{"formula": "Rb2GeF6", "sg": "P63mc", "xc": "DFT (r2SCAN)", "mean Bader charge (Rb) [e]": 0.93, "mean Bader charge (Ge) [e]": 2.78, "mean Bader charge (F) [e]": -0.77}
{"formula": "BaCu2Se2", "sg": "Fddd", "expt.": "BaCu2Se2 (Pnma): optical gap 1.8 eV (roughly, at room temperature, by optical transmission and diffuse reflectance, on a polycrystal)", "xc": "DFT (r2SCAN)", "theoretical band gap [eV]": 1.1}